Calculated properties

With HSE06, we obtain for AuIn (Pnma) a calculated bandgap energy of 0.00 eV. As measured, AuIn (phase not stated) has a band gap of 0 eV (a metal, no gap).
Calculations on ordered Nb$_3$Te$_{0.5}$S$_{0.5}$ (F4$_1$32) (superlattice with a 2 + 2 repeat) with PBEsol yield a heat of formation of -0.24 eV per atom.
With PET-MAD-S 1.6 (machine-learned potential), we obtain for Sr4CaCdN2Bi2 (P4/mmm) (1 + 1 superlattice) a single-crystal elastic constant C44 of 42.80 GPa, a Voigt-Reuss-Hill Poisson ratio ν$_{VRH}$ of 0.196, a longitudinal acoustic velocity (polycrystalline average) of 4.076 km/s, a transverse acoustic velocity v$_T$ in polycrystalline form of 2.506 km/s and an elastic-constant Debye temperature T$_D$ of 277.1 K.
With AM05, we obtain for reidite (ZrSiO4) (I41/a) a volume per atom of 9.8 Å3/atom. As measured, it has a volume of 10.09 Å³/atom (diffraction).
Calculations on a 2D slab of Ni$_2$AsSe$_2$ with r²SCAN+D3(BJ) yield a lattice parameter a of 3.562 angstrom, a mean nearest-neighbour (NN) spacing of 2.373 angstrom and a thickness between the outermost atoms of 4.845 angstrom.
Calculations on NpAlGa (P6/mmm) (superlattice with a 1 + 1 repeat) with HSE06 yield a density of states within about 0.4 eV of the Fermi energy of 0.495 states/eV per atom, a spin polarization near the Fermi level of 17.52 % and a maximum atom-resolved spin moment of 3.769 μ_B.
With HSEsol, we obtain for a 2D slab of gallium selenide (GaSe) (2L, θ = 0°, Se aligned over a deeper Se atom) a conduction band minimum below the vacuum level of 3.81 eV.
With r2SCAN, we obtain for Zn2In2As2SeS (Pm) (2 + 2 superlattice) a volume per atom of 25.0 Å3/atom.
With HSE06, we obtain for Au2MnRhS4 (P2/c) (2 + 2 superlattice) (remark: doubtful: the cell isn't fully relaxed) a volume per atom of 18.1 Å3/atom.
With r2SCAN, we obtain for V$_4$W$_2$MnFe (Pmm2) (remark: doubtful: the cells may be in different spin or electronic states, so their differences needn't come from the stated change) a net magnetization of 0.10 Bohr magnetons per atom.
With SG4, we obtain for ZrNbGa (P4/nmm) a density of states within about 0.4 eV of the Fermi energy of 0.804 states/eV per atom.
Calculations on La$_2$Co$_2$Si$_3$Ge$_3$ (Pmn2$_1$) (superlattice with a 2 + 2 repeat) with PET-OMat-S (machine-learned potential) yield a volume per atom of 17.9 Å3/atom.